First-principles data

Q: What does GGA-PBEsol give for Ca₂SrP₂O₈ [#166]?
A: The formation energy is -2.98 eV/atom.

Task: estimate the GGA-PBEsol result for CoFe [#187] (remark: doubtful: a missing or small moment may come from starting with too little spin, or none).
Answer: formation energy 0.09 eV/atom

Q: What does PBE+U give for Ba₃V₂Ge₄O₁₄ [#5]?
A: The formation energy is -2.62 eV/atom.

Task: estimate the SevenNet-0+D3(BJ) (machine-learned potential) result for ordered PbZr₀.₅Ti₀.₅O₃ [#14].
Answer: formation energy -2.44 eV/atom

Task: estimate the LAK result for MnBi2Te4 [R-3m] (remark: doubtful: it includes the strain energy of another functional's geometry).
Answer: formation energy -0.22 eV/atom

Q: What does r2SCAN+rVV10 give for Ge₂BiGaTe₅ [#160] (remark: doubtful: it includes the strain energy of another functional's geometry)?
A: The formation energy is -0.13 eV/atom.

Q: What does GGA-PBEsol give for ordered Cd₀.₅Zn₀.₅O [#156]?
A: The formation energy is -1.21 eV/atom.

Q: What does RPBE give for AuPb₂Si₂ [#41] (remark: doubtful: it includes the strain energy of another functional's geometry)?
A: The formation energy is 0.15 eV/atom.

Task: estimate the MACE-MPA-0 (machine-learned potential) result for ordered WSnS₀.₅Se₃.₅ [#156] (remark: doubtful: it includes the strain energy of another functional's geometry).
Answer: formation energy -0.23 eV/atom

Task: estimate the LAK result for Ga2Al2N3P [P3m1] (remark: doubtful: it includes the strain energy of another functional's geometry).
Answer: formation energy -0.79 eV/atom

Q: What does GGA-PBEsol give for CoAuSi₂ [#31] (remark: doubtful: it includes the strain energy of another functional's geometry)?
A: The formation energy is -0.19 eV/atom.

Task: estimate the LDA result for Ga₂AlPAs₂ [#119].
Answer: formation energy -0.40 eV/atom

Q: What does PET-MAD-S 1.6 (machine-learned potential) give for Pb₃SnF₁₀ [#47]?
A: The formation energy is -2.56 eV/atom.

Task: estimate the MACE-MPA-0 (machine-learned potential) result for Pb₆ZnS₇ [#166].
Answer: formation energy -0.50 eV/atom

Q: What does rev-vdW-DF2 give for stannous oxide (SnO) [#64]?
A: The formation energy is -1.33 eV/atom.
When SnO (P4/nmm) is measured, the formation enthalpy is -280.7 kJ/mol (298 K).

Q: What does GGA-PBE give for HgMg₂O₃ [#8]?
A: The formation energy is -1.81 eV/atom.

Task: estimate the GGA-PBE result for anti-Ruddlesden-Popper Sr₄Sb₂O.
Answer: formation energy -1.58 eV/atom

Task: estimate the GGA-PBEsol result for cesium hexafluorogermanate (Cs₂GeF₆) [#225].
Answer: formation energy -2.81 eV/atom

Task: estimate the GGA-PBEsol result for Ni3TeO6 [R3].
Answer: formation energy -0.84 eV/atom
As measured, it has a formation enthalpy of -1265 kJ/mol (powder, 298 K, transpiration vapour pressure).

Task: estimate the GGA-PBE result for germanium monosulfide (GeS) [#194] (remark: doubtful: it includes the strain energy of another functional's geometry).
Answer: formation energy -0.13 eV/atom
When GeS (orthorhombic, Pnma) is measured, the formation enthalpy is -69 kJ/mol.

Task: estimate the vdW-DF-cx result for HfZr₂CN₂ [#156] (remark: doubtful: it includes the strain energy of another functional's geometry).
Answer: formation energy -1.85 eV/atom

Q: What does r²SCAN give for ordered Zr₀.₂₅Ti₀.₇₅Se₂ [#115]?
A: The formation energy is -1.17 eV/atom.

Q: What does PBE+D3(BJ) give for Hf₂CSe₂ [#139]?
A: The formation energy is -0.75 eV/atom.

Task: estimate the MACE-MPA-0 (machine-learned potential) result for HfCoSi [#216].
Answer: formation energy -0.66 eV/atom